Simulation summary

| Compound | Symmetry | Case | Functional | Remark | Result | observed |
|---|---|---|---|---|---|---|
| K2AgVCl6 | P-3m1 | (10-10) surface, 11.9 Å film | DFT-r2SCAN | - | maximum atom-resolved spin moment 1.833 μB | - |
| Br6 Li2 U1 | C2/m, No. 12 | (010) surface, 11.7 Å thick layer | r²SCAN+SOC | - | maximum atom-resolved spin moment 1.998 μB; maximum absolute local orbital moment 0.867 μB | - |
| LiLa<sub>2</sub>FeO<sub>6</sub> | R-3 | - | PBEsol+SOC | not the ground state | maximum atom-resolved spin moment 2.289 μB; maximum absolute local orbital moment 0.001 μB | - |
| V2Si2O7 | Fd-3m | - | r²SCAN+rVV10 | - | maximum atom-resolved spin moment 1.565 μB | - |
| Rb<sub>2</sub>CaBr<sub>4</sub> | C2/m | bromine-site sulfur (next to 2 Ca), site fraction 1/20 | DFT-HSE06 | doubtful: two programs disagree under PBEsol | maximum atom-resolved spin moment 0.764 μB | - |
| Fe<sub>2</sub>Nb<sub>2</sub>O<sub>7</sub>(010) surface | C2/m | d<sub>slab</sub> = 12.1 Å | DFT-HSE06 | - | maximum atom-resolved spin moment 3.610 μB | - |
| NiSnO<sub>3</sub> (nickel stannate) | R-3 | - | DFT-HSE06 | - | maximum atom-resolved spin moment 1.735 μB | - |
| Ti<sub>2</sub>VO<sub>4</sub>(100) surface | Fdd2 | d<sub>slab</sub> = 4.7 Å | HSEsol | - | maximum atom-resolved spin moment 1.305 μB | - |
| Na<sub>3</sub>Bi (sodium bismuthide) | P-3c1 | bismuth-site silicon, site fraction 1/6 | r²SCAN+D3(BJ)-ATM | doubtful: differences from other cells or methods may come from unequal k-meshes, smearings or other settings | maximum atom-resolved spin moment 0.404 μB | - |
| TaMn<sub>3</sub> | P3m1 | neutral tantalum-site vacancy (next to 12 Mn and 4 Ta), supercell size: 36 atoms | DFT-r2SCAN | not the ground state; doubtful | maximum atom-resolved spin moment 3.620 μB | - |
| Ti<sub>2</sub>Cu<sub>3</sub>Si(10-10) surface | P6<sub>3</sub>/mmc | d<sub>slab</sub> = 4.2 Å | DFT-r2SCAN | doubtful: the result may have an error that comes from the set-up or the analysis | maximum atom-resolved spin moment 1.259 μB | - |
| Ca2MnO4 | Cmce | - | PBEsol+SOC | not the ground state | maximum atom-resolved spin moment 2.620 μB; maximum absolute local orbital moment 0.021 μB | Ca2MnO4 (I41/acd): ordered moment = 2.6 μB (for Mn, 1.5 K, neutron powder diffraction) |
| Hf<sub>2</sub>TiVO<sub>8</sub> | Pmmm | - | r²SCAN+D3(BJ)-ATM | - | maximum atom-resolved spin moment 0.893 μB | - |
| NaFeO6I | P312 | (11-20) surface, 7.5 Å film | DFT-r2SCAN | - | maximum atom-resolved spin moment 4.021 μB | - |
| K<sub>2</sub>VCl<sub>3</sub>F | Immm | - | PBEsol+SOC | not the ground state | maximum atom-resolved spin moment 2.607 μB; maximum absolute local orbital moment 0.052 μB | - |
| NiVO<sub>4</sub> | C2/c | - | PBEsol+SOC | - | maximum atom-resolved spin moment 0.720 μB; maximum absolute local orbital moment 0.071 μB | - |